First-principles data

| compound | space group | case | functional | remark | result | lab value |
|---|---|---|---|---|---|---|
| TlReO4 | I41/amd | - | r²SCAN | - | ΔE_f -1.63 eV per atom | - |
| Pt2Gd | I41/amd | - | r²SCAN | the magnetic order is undecided | magnetization M 0.00 μB per atom | Pt2Gd (Fd-3m): net moment = 2.33 μB/atom (roughly, by magnetic measurements) |
| MgZrCl6 | P-31m | - | GGA-PBE | - | mass density 2.44 g/cm3; crystal binding energy relative to isolated atoms 3.84 eV per atom | - |
| Rh3Cs2Te4 | Fmmm | - | GGA-PBE | - | cell volume per atom 34.2 Å³ per atom | - |
| Li7Ca4Bi5 | I-4 | - | r²SCAN | - | ΔE_f -0.77 eV per atom | - |
| NaSc(CO3)2 | P-4m2 | - | r²SCAN | - | mass density 1.92 g/cm3; crystal binding energy relative to isolated atoms 5.91 eV per atom | - |
| Rb2GeH6 | Fm-3m | - | r²SCAN | - | cell volume per atom 15.3 Å³ per atom | - |
| RhFe2P | I-4 | - | r²SCAN | - | cell volume per atom 12.4 Å³ per atom | - |
| cobalt metastannate | R3c | - | r2SCAN+U | - | magnetization M 0.00 μB per atom | - |
| Mo2NiO6 | Pbcn | - | r2SCAN+U | - | theoretical energy band gap 1.06 eV | - |
| Ti2BiRbO6 | R3m | compare: mixture | LDA | - | DFT-LDA bandgap E_g 2.49 eV | - |
| BeCr3Ta3P2 | P-62m | - | r²SCAN | - | maximum atomic magnetic moment μ_max 0.67 Bohr magnetons; saturation magnetic polarisation J_s 0.16 T; abs(P(E_F)) 52 %; FM stabilisation energy against the most favourable competing order 5 meV per magnetic atom | - |
| IrAgF7 | C2/m | - | r²SCAN | the magnetic order is undecided | maximum atomic magnetic moment μ_max 0.87 Bohr magnetons; saturation magnetic polarisation J_s 0.14 T; FM stabilisation energy against the most favourable competing order 0.0 meV per magnetic atom | - |
| Hg4Mg2Si3Te11 | P1 | - | r²SCAN | - | cell volume per atom 34.2 Å³ per atom | - |
| KMgAlH6 | I4/mmm | - | GGA-PBEsol | - | magnetization M 0.00 μB per atom | - |
| CsRuO3 | P63/mmc | - | r²SCAN | - | maximum atomic magnetic moment μ_max 1.21 Bohr magnetons; saturation magnetic polarisation J_s 0.00 T; FM stabilisation energy against the most favourable competing order -253 meV per magnetic atom | - |
| Mn5P2Te2 | P-3m1 | - | r²SCAN | - | ΔE_f -0.54 eV per atom | - |
| Be3Zr2Si | P63/mmc | - | GGA-PBE | - | mass density 4.82 g/cm3; formation energy ΔE_cp relative to the most competing phases 180 meV atom⁻¹; crystal binding energy relative to isolated atoms 5.02 eV per atom; density of states at the Fermi energy 0.60 per eV per atom | - |
| VFe2O3F3 | P1 | - | r2SCAN+U | - | theoretical direct gap E_g^dir 1.13 eV | - |
| NbRbS2 | P63/mmc | - | r²SCAN | - | mass density 4.74 g/cm3; formation energy ΔE_cp relative to the most competing phases 61 meV atom⁻¹; crystal binding energy relative to isolated atoms 4.61 eV per atom | - |
| FeNaO3 | R-3 | - | GGA-PBEsol | - | mass density 3.86 g/cm3 | - |
| Pt5InP | P4/mmm | - | r²SCAN | - | cell volume per atom 15.8 Å³ per atom | - |
| cubic lithium zinc antimonide | - | - | r2SCAN+rVV10 | - | shear modulus μ 32 GPa; elastic modulus (E) 79 GPa | - |
| Mn2Ca2SbAs3 | Imm2 | - | r2SCAN+rVV10 | - | cell volume per atom 22.0 Å³ per atom | - |
| K2SeS2 | P21 | - | r²SCAN | - | cell volume per atom 28.9 Å³ per atom | - |
| SrIF | P4/nmm | - | HSE06+D3 | - | theoretical direct gap E_g^dir 5.33 eV; mass density 5.14 g/cm3; formation energy ΔE_cp relative to the most competing phases -57 meV atom⁻¹ | - |
| Ir2LiB | P63/mmc | - | r²SCAN | - | ΔE_f -0.23 eV per atom | - |
| NaBeN | Cmce | - | r²SCAN | - | mass density 2.36 g/cm3; formation energy ΔE_cp relative to the most competing phases -50 meV atom⁻¹; crystal binding energy relative to isolated atoms 3.97 eV per atom | - |
| NaAlTe2 | I4/mcm | - | the Wannier-Mott model (on r2SCAN's masses and permittivity) | by the Wannier-Mott model | E_b (lowest singlet exciton, G0W0 QP levels) 0.07 eV | - |
| InBaS2Cl | C2221 | - | r2SCAN+rVV10 | - | cell volume per atom 29.7 Å³ per atom | - |
| BiPt4Ca | F-43m | - | r²SCAN | - | mass density 15.16 g/cm3; formation energy ΔE_cp relative to the most competing phases 82 meV atom⁻¹; crystal binding energy relative to isolated atoms 5.07 eV per atom; density of states at the Fermi energy 0.79 per eV per atom | - |
| Mn2TlAsTe | P3m1 | - | HSE | - | theoretical energy band gap 0.84 eV | - |